DFT results

B3 beryllium telluride
functional: LDA
calculated band gap: 1.92 eV
observed: band gap = 2.8 eV (indirect)

PrFe2GaSb in I4mm, No. 107
functional: LDA
remark: doubtful
energy of formation: -0.36 eV/atom

PbZrO3 (lead(II) zirconate) in P4mm, No. 99
functional: HSE06
calculated smallest direct gap: 3.727 eV

WMoS2Se2 in Pm, No. 6
functional: rev-vdW-DF2
volume: 19.2 Å³/atom

CdHgSeTe in P3m1
functional: PBE
energy of formation: -0.35 eV/atom

LiCH3S3 in Pna21, No. 33
functional: r²SCAN+D4
remark: doubtful
hole mass (harmonic mean over directions): 3.145 m_e

Cd6SeTe5 in P3m1, No. 156
functional: mBJ
hole mass (harmonic mean over directions): 0.382 m_e

Mn3Sn in P63/mmc
functional: PBE
volume: 13.9 Å³/atom
observed: volume = 15.77 Å³/atom (diffraction)

NbSiC2 in P3m1
functional: PET-OMat-S (machine-learned potential)
elastic constant C44: 21.02 GPa
Poisson's ratio (Hill average): 0.358

MoSnSe4, sheet, on the lattice of VSnSe4
functional: PBEsol
mean distance to the nearest neighbour: 2.545 Å
height between the outermost atoms: 3.186 Å
mean distance from the Mo site to its 6 nearest neighbours: 2.531 Å

ordered Si0.5Sn0.5 in Imm2, No. 44, (001) in-plane biaxial strain of -1.2%
functional: PW91
volume: 27.9 Å³/atom

Ge3SSe2 in P-3m1, No. 164
functional: PBEsol
shear modulus (Hill average): 50.51 GPa
Young's modulus (Hill average): 121.5 GPa
elastic constant C11: 131.6 GPa
elastic constant C12: 27.45 GPa
elastic constant C13: 45.74 GPa
elastic constant C33: 112.3 GPa

cubic aluminium antimonide
functional: PBEsol+D3(BJ)
bulk modulus: 58 GPa
observed: bulk modulus = 58 GPa (zincblende)

cubic perovskite barium zirconium oxide, initialized in the R3m phase
functional: PBEsol
energy relative to the Pm-3m structure: 0.02 meV/atom

FeTe (ferrous telluride), 2D sheet, at the lattice parameters of FeSe
functional: r2SCAN
remark: doubtful
density of states within about 0.2 eV of the Fermi level: 0.644 states/eV per atom
spin polarisation near the Fermi level: 12.27 %

Th2PtAu3 in P-6m2
functional: r2SCAN
density: 15.36 g/cm³
mean distance to the nearest neighbour: 2.885 Å
lattice constant a: 4.719 Å
lattice constant c: 7.006 Å
mean distance from the Pt site to its 3 nearest neighbours: 2.725 Å